First-principles data

Sn2CuAu (P-31m, #162) (uniaxial strain ∥ [1-100]: -1.2%) was studied in PBE+D3(BJ), where its V/N equals 21.0 Å3/atom.
Sb2OSe2 (P4/nmm) was studied in MACE-MPA-0+D3(BJ) (machine-learned potential), where its V/N equals 21.9 Å3/atom.
Within MACE-MPA-0 (machine-learned potential), YLuTa2O8 (P2) (+3% biaxial strain in the (001) plane) is found to have a V/N of 13.1 Å3/atom.
Cr3Si-type triniobium aluminide was studied in CHGNet 0.3.0 (machine-learned potential), where its V/N equals 17.7 Å3/atom.
Within Tersoff (force field), silica (P6322, #182) (under an applied pressure of 6 GPa) is found to have a V/N of 15.4 Å3/atom. Experiment gives SiO2 (P3121) at ambient pressure a volume of 12.62 Å³/atom (diffraction).
Within r2SCAN meta-GGA, silicon carbide (P63/mmc, #194) is found to have a V/N of 8.4 Å3/atom. As measured, SiC (R3m) has a volume of 10.33 Å³/atom (diffraction).
Within PET-MAD-S 1.6 (machine-learned potential), Sn3GeSi2N8 (Pm) (-2% biaxial strain in the (001) plane) is found to have a V/N of 13.4 Å3/atom.
Within DFT (PBE), Ru6MoNb (P4/mmm, #123) (biaxially strained by +3% in the (001) plane) is found to have a V/N of 14.9 Å3/atom.
MgCuZn (Imma) was studied in DFT (PBEsol), where its V/N equals 14.7 Å3/atom.
Within DFT-LDA, GaIn2NAs2 (P3m1, #156) (under an applied pressure of 4.5 GPa) is found to have a V/N of 20.4 Å3/atom.
niobium diboride (P6/mmm, #191) (under an applied pressure of 16 GPa) was studied in DFT (PBE), where its V/N equals 8.8 Å3/atom.
Y2LuScO6 (I-42m, #121) was studied in DFT (PBEsol), where its V/N equals 13.8 Å3/atom.